DFT results

| formula | space group | case | lab value | theory | remark | result |
|---|---|---|---|---|---|---|
| cubic TiNiSn | No. 216 | in the unit cell of HfNiSn | - | SCAN | - | calculated band gap E_g 0.5 eV |
| ilmenite-type MgSnO3 | R-3 | - | - | r2SCAN | - | electron effective mass 0.32 mₑ |
| MgMoN2 | P63/mmc | at 12 GPa | - | HSE06@PBE | - | calculated minimum direct band gap 2.338 eV |
| tetragonal ordered In0.5Sc0.5N | No. 115 | - | - | LDA | - | E_f -1.1 eV atom⁻¹ |
| AlSb | F-43m | +1.5% uniaxial strain along [110] | unstrained AlSb (cubic, F-43m): density 4.26 g/cm³ (298 K) | PBEsol | - | volumetric mass density 4.207 g cm⁻³; mean NN distance 2.666 Å; distance from aluminum to the closest atom in its first coordination shell 2.666 Å; distance from Al to its farthest first-shell neighbor 2.677 Å; average transverse strain -0.394 % |
| antifluorite Rb2Te | No. 225 | - | - | revPBE | - | calculated minimum direct band gap 2.326 eV |
| matlockite-type BaFI | - | - | bulk modulus 36 GPa (powder, high-pressure X-ray diffraction) | PBEsol | - | B_0 34 GPa |
| hexagonal Tl | No. 194 | - | - | PBEsol | without LO-TO splitting | maximum zone-center phonon frequency (no LO-TO splitting) 90 cm-1 |
| trigonal TiNbCN | No. 156 | - | - | PET-OMat-S (machine-learned potential) | - | B_0 250 GPa |
| Zr2CN | R3m | - | - | PBEsol | - | resistivity ρ at 300 K 21 μΩ·cm |
| NiAs-type PtSn | - | - | - | r2SCAN | - | resistivity ρ at 300 K 8 μΩ·cm |
| Ga-I | - | - | - | PBEsol | doubtful | average Fermi velocity 7.706 10⁵ m/s |